Simulation summary

Formula  Space group  System  Functional  Remark  Calculated band gap [eV]  observed
Ir1 Sb1 Zr1  P-42m, #111  -  HSE06  -  0.00  Ir1 Sb1 Zr1 (F-43m): optical gap 1.9 eV (diffuse reflectance)
spinel ZnCr2Se4  -  -  LDA  -  0.00  optical gap 1.3 eV (spinel, 298 K)
(010) Cd1 Cu2 Ge1 S3 Te1 surface  Cm, #8  7.9 Å thick film  HSE06  -  2.42  -
(100) Cu2 S3 Si1 surface  Imm2, #44  10.9 Å thick film  LDA  -  0.87  bulk Cu2 S3 Si1 (Cc): band gap 2.56 eV (powder)
(101) Hf5 Nb1 Ru4 surface  P4/mmm, #123  12.6 Å thick film  PBEsol  -  0.00  -
Ti3Rh  Cmcm  (001) surface, 4.4 Å film  HSE06  -  0.00  -
Na3AuCo4O8  Imm2  -  r2SCAN  -  1.30  -
(110) As2 Ga3 P1 surface  Cmc21, #36  11.6 Å thick film  BEEF-vdW  -  1.34  -
B4 Co3 Fe1  Cmc21, #36  -  r2SCAN  -  0.00  -
(100) As3 B1 Ga2 surface  I-4m2, #119  5.6 Å thick film  PBEsol  -  0.00  -
Ti4TaAl5  P2/m  (110) surface, 7.7 Å film  optB88-vdW  -  0.00  -
La2AlSi  Pmc21  -  rev-vdW-DF2  -  0.00  -
Ag3 La4 Rh1  Pmm2, #25  -  HSE06  -  0.00  -
PbTiO3 (lead(II) titanate)  P21/m, #11  -  HSE06+D3  -  3.21  -
(110) Hf4 N1 O1 surface  P21/c, #14  9.3 Å thick film  PBEsol  -  0.00  -
BaAgGa3  I4mm  -  LDA  -  0.00  -
(10-10) Mg1 N2 V1 surface  R-3m, #166  6.7 Å thick film  HSE06  -  0.71  -
Au2CuAgS8  P2  -  HSE06  doubtful: two programs disagree under PBEsol  0.98  -
NiS2 (nickel disulphide)  Pnnm, #58  (100) slab, 13.6 Å thick film  HSE06  -  0.00  bulk NiS2 (Pa-3): band gap 0.27 eV
Hf1 O1 Zr1  Cmmm, #65  -  LDA  -  0.00  -
(10-10) Au3 Ga6 Sr2 surface  P-62m, #189  13.6 Å thick film  HSE06  -  0.00  -
CoPt2  I4/mmm  (100) surface, 4.0 Å film  HISS  -  0.00  -
Ag4 Cu2 Fe1 Pd2  Cm, #8  -  r2SCAN  -  0.00  -
ScTaO4 (scandium orthotantalate)  P2/m, #10  2D sheet, 1L  HSE06+D3(BJ)  -  5.17  -
Rb2NaIrBr6  P-3m1  (10-10) surface, 12.7 Å film  PBEsol  -  1.79  -
MgSc2SnO6  P-3m1  -  HSEsol  -  1.86  -
(10-11) Au1 Rh2 Y4 surface  R-3m, #166  8.2 Å thick film  HSE06  -  0.00  -
Ag4 Pt7  C2/m, #12  -  HISS  -  0.00  -
(001) Au2 Pd1 Ti1 surface  Pmmn, #59  9.9 Å thick film  TM  -  0.00  -
IrSi (iridium monosilicide)  P21/c, #14  -  optB88-vdW  -  0.00  -
Zr8Au  I4/mmm  (001) surface, 4.2 Å film  HSE06  -  0.00  -
Ir1 Mg5 Pd4  P4/mmm, #123  -  BEEF-vdW  -  0.00  -